Calculated properties

Within PBEsol, a two-dimensional crystal of HfNbS4 (at an in-plane biaxial strain of +1%) is found to have a length of lattice vector a of 3.471 Å, a b lattice parameter of 6.048 Å and a distance between the outermost atomic planes of 2.996 Å.
Pb substituting for Al (next to 4 As) in InAl2As2Sb (Imm2) (1 in 10) was studied in PBEsol, where its computed energy gap between occupied and unoccupied states equals 0.000 eV.
Within RPBE, the HfMoAs4(010) surface (Cm, #8) (5.0 Å slab) is found to have an E_vac − EF of 4.06 eV.
Within PET-MAD-S 1.6+D3(BJ) (machine-learned potential), the SrCaF4(101) surface (P4/mmm, #123) (9.7 Å slab) is found to have a surface energy of 0.56 J m⁻².
A sheet of GeSb2SeTe3 was studied in PBEsol, where its length of lattice vector a equals 4.126 Å and its distance between the outermost atomic planes equals 10.64 Å.
Within HSE06@PBE, the (010) surface of Tl3AsSe2S (Cm) (14.4 Å film) is found to have an electron affinity (EA) of 3.42 eV.
Within PBEsol, substitutional Hf on the Zr site (site 4 of 4) in Zr2As3P (Pm, #6) (x_Hf = 25%) is found to have a density of states N(E) averaged over approximately EF ± 0.4 eV of 0.185 states/eV per atom.
Within PET-MAD-S 1.6 (machine-learned potential), substitutional In on the Si site (site 3 of 4) in Ba3SrSi8 (C2/m, #12) (1 out of 24) is found to have a substitution energy of -0.09 eV.
Within PBEsol+D3(BJ), the alpha-sodium metaaluminate(11-20) surface (8.6 Å slab) is found to have an electron affinity (EA) of 1.74 eV.
the MoRuGe2(100) surface (P21, #4) (4.9 Å slab) was studied in PBEsol, where its average nearest-neighbor distance ⟨dNN⟩ equals 2.372 Å, its film thickness (nucleus to nucleus) equals 3.706 Å and its shortest interatomic distance equals 2.277 Å.
Within PBE, the Mg4GaBi(11-20) surface (R-3m, #166) (7.0 Å slab) is found to have a density of states N(E) averaged over approximately EF ± 0.2 eV of 0.492 states/eV per atom.
Within PBE, a two-dimensional crystal of PdTaNbS6 (Cm, #8) (2-layer stack) is found to have an E_vac − EF of 5.68 eV.
Ga4SbAs2P (P-42m, #111) was studied in PBEsol, where its volume per atom equals 23.4 Å3/atom.
the CsCNS(100) surface (Pnma, #62) (4.0 Å slab) was studied in revTPSS (remark: doubtful: it includes the strain energy of another functional's geometry), where its surface energy equals 0.06 J m⁻².
Within r2SCAN, neutral antisite Fe on the Sc sublattice in ScRuFe2O6 (R3, #146) (calculated in a cell of 40 atoms) (remark: doubtful) is found to have a total spin magnetic moment of the cell of 0.992 μB and a maximum local spin moment of 3.776 μB.
Sn2Pt2S2SbSe5 (Cm) (far pair) was studied in LDA, where its density of states N(E) averaged over approximately EF ± 0.4 eV equals 0.304 states/eV per atom.
Within HSE06@PBE, MgZn2O3 (P-3m1, #164) (biaxial ε∥ = +3% in (0001) ∥ {111}_cubic) is found to have a computed largest spacing between adjacent energy levels near the Fermi level of 3.554 eV and a computed energy gap between occupied and unoccupied states of 3.554 eV. Experiment gives MgZn2O3 (alloy, P63mc) a band gap of 3.99 eV (film, optical transmission).
N substituting for As (site 1 of 5) in In4GaAs5 (Cm) (1 in 15) was studied in r2SCAN, where its substitution energy equals 1.29 eV.
the PtNiAl2(100) surface (P21, #4) (9.5 Å slab) was studied in r2SCAN+rVV10 (remark: doubtful: it includes the strain energy of another functional's geometry), where its surface energy equals 1.96 J m⁻².
Within PBEsol, Sb4Se3Te3 (C2/m) (remark: without LO-TO splitting) is found to have an ω_max(Γ) of 186 1/cm.
Within PBE+D3(BJ), a two-dimensional crystal of MoReS2Se2 (Cm, #8) (1 ML) is found to have an average nearest-neighbor distance ⟨dNN⟩ of 2.432 Å, a distance between the outermost atomic planes of 3.449 Å, a length of lattice vector a of 3.153 Å and a b lattice parameter of 5.583 Å.
the C54-titanium disilicide(001) surface (8.5 Å slab) was studied in r2SCAN, where its E_vac − EF equals 3.61 eV. In the lab, TiSi2 (Fddd) shows a work function of 3.95 eV.
the lithium iodide(001) surface (Fm-3m, #225) (11.8 Å slab) was studied in LAK, where its computed minimum direct band gap equals 5.263 eV. As measured, bulk LiI (rock salt, Fm-3m) has a band gap of 6.1 eV (mostly low-temperature values).
A two-dimensional crystal of WSSe was studied in HSEsol (remark: doubtful), where its electron affinity (EA) equals 3.81 eV.
γ-Co2Zn11 was studied in PBEsol (remark: doubtful), where its density of states N(E) averaged over approximately EF ± 0.4 eV equals 0.413 states/eV per atom.
Substitutional Zr on the Hf site in C15 HfFe2 (x_Zr = 12.5%) was studied in PBE, where its length of lattice vector a equals 6.985 Å, its average nearest-neighbor distance at the 16-coordinate dopant site equals 2.935 Å and its relative change in mean atomic volume equals 0.268 %.
Substitutional Ta on the Hf site in hafnium titanate (C2/m, #12) (1 out of 6) was studied in PBE (remark: doubtful: it includes the strain energy of another functional's geometry), where its substitution energy equals 2.04 eV.
scheelite-type silver perrhenate was studied in SevenNet-0 (machine-learned potential), where its volume per atom equals 15.0 Å3/atom. Experimentally, it has a volume of 14.18 Å³/atom (297 K, diffraction).
the GaAl2P2As(010) surface (Imm2, #44) (3.9 Å slab) was studied in LDA, where its E_vac − E_VBM equals 5.83 eV.
CdZnGeO4 (Pmma, #51) was studied in HSE06, where its computed energy band gap equals 2.16 eV.
Within LDA, Cd3HgTe4 (Cm, #8) is found to have a computed minimum direct band gap of 0.236 eV. Experiment gives Cd0.75Hg0.25Te (alloy, F-43m) an optical gap of 1.15 eV (film, electrodeposited as x = 0.72, annealed at 300 C with Hg loss, optical absorption).
the magnesium silicon arsenide(11-20) surface (P3m1, #156) (8.0 Å slab) was studied in PBEsol, where its electron affinity (EA) equals 4.32 eV.